Simulation summary

Pt$_2$GePb (space group Pmn2$_1$, No. 31) by PBE => density 14.29 g/cm³, mean distance to the nearest neighbour 2.656 Å, lattice constant a 3.731 Å, lattice constant b 6.661 Å, lattice constant c 6.266 Å, mean distance from the Pb site to its 6 nearest neighbours 2.916 Å
KTaO3 (space group Pm-3m) by PBEsol => density 7.006 g/cm³, mean distance to the nearest neighbour 2.160 Å, lattice constant a 3.990 Å, mean distance from the K site to its 3 nearest neighbours 2.822 Å; vs measured: density 7.022 g/cm³ (cubic perovskite, calculated from crystal structure), a = 3.984 Å (X-ray powder diffraction)
TiSnO$_4$ (space group Cmmm, No. 65) by PBEsol => density 5.651 g/cm³, mean distance to the nearest neighbour 1.980 Å, lattice constant a 6.633 Å, lattice constant b 6.653 Å, lattice constant c 3.071 Å, mean distance from the Sn site to its 6 nearest neighbours 2.061 Å
Lu$_2$In$_3$Sn$_3$ (space group Pmm2, No. 25) by PBE => density 8.690 g/cm³, mean distance to the nearest neighbour 3.226 Å, lattice constant a 4.586 Å, lattice constant b 6.600 Å, lattice constant c 6.632 Å, mean distance from the Sn site to its 12 nearest neighbours 3.289 Å
w-indium(III) nitride by PBEsol => density 6.901 g/cm³, mean distance to the nearest neighbour 2.157 Å, lattice constant a 3.539 Å, lattice constant c 5.716 Å, mean distance from the In site to its 4 nearest neighbours 2.159 Å; vs measured: density 6.88 g/cm³, a = 3.54, c = 5.704 Å (hexagonal)
fcc nickel by LDA => density 9.714 g/cm³, mean distance to the nearest neighbour 2.421 Å, lattice constant a 3.424 Å, mean distance from the Ni site to its 12 nearest neighbours 2.421 Å; vs measured: density 8.91 g/cm³ (fc cubic, 293 K), a = 3.517 Å (fcc)
ilmenite cadmium metastannate (space group R-3, No. 148) by r2SCAN => density 7.071 g/cm³, mean distance to the nearest neighbour 2.092 Å, lattice constant a 5.490 Å, lattice constant c 15.07 Å, shortest distance from Sn to another atom 2.056 Å; vs measured: a = 5.454, c = 14.968 Å (ilmenite); CdSnO3 (perovskite type, Pnma): density 7.615 g/cm³ (X-ray cell volume)
titanium(II) selenide (space group P6$_3$/mmc, No. 194) by PBEsol => density 6.379 g/cm³, mean distance to the nearest neighbour 2.572 Å, lattice constant a 3.359 Å, lattice constant c 6.757 Å, mean distance from the Se site to its 6 nearest neighbours 2.572 Å; vs measured: a = 3.572, c = 6.205 Å (NiAs type)
ordered Cd$_{0.75}$Mg$_{0.25}$S (space group Cmmm, No. 65) by PBEsol => density 5.285 g/cm³, mean distance to the nearest neighbour 2.660 Å, lattice constant a 7.577 Å, lattice constant b 10.72 Å, lattice constant c 3.790 Å, mean distance from the Mg site to its 2 nearest neighbours 2.639 Å
HfTaTi$_2$Si$_4$ (space group Pmmm, No. 47) by PBEsol => density 7.744 g/cm³, mean distance to the nearest neighbour 2.609 Å, lattice constant a 3.632 Å, lattice constant b 4.430 Å, lattice constant c 7.564 Å, mean distance from the Hf site to its 12 nearest neighbours 2.815 Å
dicesium sodium yttrium hexachloride (space group Fm-3m, No. 225) by PBEsol => density 3.242 g/cm³, mean distance to the nearest neighbour 2.848 Å, lattice constant a 10.65 Å, mean distance from the Y site to its 6 nearest neighbours 2.603 Å; vs measured: a = 10.74 Å (diffraction)
NaBiO$_2$ (space group R-3m, No. 166) by PBE => density 5.632 g/cm³, mean distance to the nearest neighbour 2.216 Å, lattice constant a 3.662 Å, lattice constant c 20.10 Å, shortest distance from Bi to another atom 2.435 Å